First-principles data

At the G0W0@r2SCAN level, A-type praseodymium(III) oxide in P-3m1 (r²SCAN-relaxed geometry) (remark: 4f levels left out) shows a calculated lowest direct bandgap of 6.07 eV.
At the DFT (PBE) level, niobium iron antimonide in F-43m shows a calculated lowest direct bandgap of 1.16 eV.
According to r2SCANh, antimony selenoiodide in Pnma (geometry from r2SCAN plus rVV10 nonlocal correlation) has a calculated lowest direct bandgap of 2.14 eV.
At the G0W0@HSE06 level, strontium hexaboride in Pm-3m (HSE06-optimized structure) shows a calculated lowest direct bandgap of 0.86 eV. Experiment gives it a band gap of 1.0 eV (cubic hexaboride (CaB6 type), 20 K, ARPES).
At the G0W0@PBE level, CaTa4O11 in P6322 (on the r2SCAN structure) shows a calculated lowest direct bandgap of 5.36 eV. In experiments on it, the band gap is 4.4 eV (powder).
At the r2SCAN0 level, SrCd2Sb2 in P-3m1 (geometry from r2SCAN plus rVV10 nonlocal correlation) shows a calculated lowest direct bandgap of 1.46 eV.
At the G0W0@PBE level, chalcopyrite silver aluminium sulfide in I-42d (r²SCAN-relaxed geometry) shows a calculated lowest direct bandgap of 3.20 eV. Experimentally, it has a band gap of 3.13 eV (chalcopyrite).
At the AM05 level, In(OH)3 in R-3 shows a calculated lowest direct bandgap of 3.03 eV. Experimentally, In(OH)3 (Im-3) has a band gap of 5.15 eV.
According to G0W0@PBE, La3LuSe6 in Pnnm (geometry from r2SCAN plus rVV10 nonlocal correlation) has a calculated lowest direct bandgap of 1.28 eV. Experimentally, La3LuSe6 (Pnnm) has a band gap of 1.26 eV (powder, diffuse reflectance).
At the DFT-LDA level, thoria in Fm-3m shows a calculated lowest direct bandgap of 4.47 eV. In experiments on it, the band gap is 5.5 eV (approximate).
At the revPBE+D3 level, KAg2SbS4 in I-42m shows a calculated lowest direct bandgap of 0.88 eV.
At the r2SCAN meta-GGA level, CsPbI2Br in Pnma shows a calculated lowest direct bandgap of 2.18 eV.
According to DFT (PBE), Ag2MoI4O14 in C2/c has a calculated lowest direct bandgap of 1.93 eV.
According to DFT (PBEsol), kotoite (magnesium orthoborate) has a calculated lowest direct bandgap of 5.59 eV.
At the HSE06 hybrid DFT level, farringtonite trimagnesium phosphate in P21/c shows a calculated lowest direct bandgap of 7.11 eV.
According to HSE06 with spin-orbit coupling, Bi12GeO20 in I23 (on the r2SCAN structure) has a calculated lowest direct bandgap of 3.53 eV.